DFT results

cubic Pt3Ta [Pm-3m], under biaxial strain of -1% in the (110) plane / GGA-PBEsol / mean atomic volume 15.3 Å³/atom [lab value: unstrained Pt3Ta (Pmmn): volume = 15.39 Å³/atom (diffraction)]
tetragonal Ba2SeH2 [I4/mmm], -1.6% axial strain in the [100] direction / GGA-PBEsol / mean atomic volume 22.9 Å³/atom
orthorhombic Ni14CoPt [Amm2] / optPBE-vdW / net magnetic moment μ 0.64 μ_B/atom
trigonal ScNaSe2 [P3m1] / HSEsol / mean atomic volume 24.8 Å³/atom
orthorhombic Ga2ZnPd4Sc [Immm] / r²SCAN / mean atomic volume 15.1 Å³/atom
chalcopyrite ZnGeAs2 [I-42d], at 2 GPa / GGA-PBEsol / computed Eg (direct) 0.314 eV [lab value: ZnGeAs2 (chalcopyrite, I-42d) at ambient pressure: band gap = 1.15 eV (at Γ)]
trigonal BiSn2Ag6Ni3 [P3m1] / SevenNet-l3i5 (machine-learned potential) (remark: without LO-TO splitting) / highest phonon wavenumber at q = 0 (without LO–TO splitting) 234 cm^-1
monoclinic TiCr2HfN2 [Pm] / SevenNet-l3i5 (machine-learned potential) / Voigt–Reuss–Hill shear modulus 57.32 GPa / E_VRH 155.2 GPa / νH 0.354 / polycrystalline P-wave velocity 5.440 km s⁻¹ / shear sound speed (polycrystalline) 2.588 km s⁻¹ / Debye temperature from elastic wave velocities 383.0 K
Ag2ZnGeS2Se2 [Fmm2] / SevenNet-0 (machine-learned potential) / compression modulus 49 GPa
NbCo2 [P63/mmc], -4.5% biaxial strain in the (10-10) plane / GGA-PBEsol / mean atomic volume 11.6 Å³/atom [lab value: unstrained NbCo2 (Fd-3m): volume = 12.95 Å³/atom (diffraction)]
CoRh4Ni2Cu [P4mm] / r²SCAN (remark: doubtful; without LO-TO splitting) / highest phonon wavenumber at q = 0 (without LO–TO splitting) 247 cm^-1
tetragonal Cd3BN3 [P4/mmm] / WC / compression modulus 121 GPa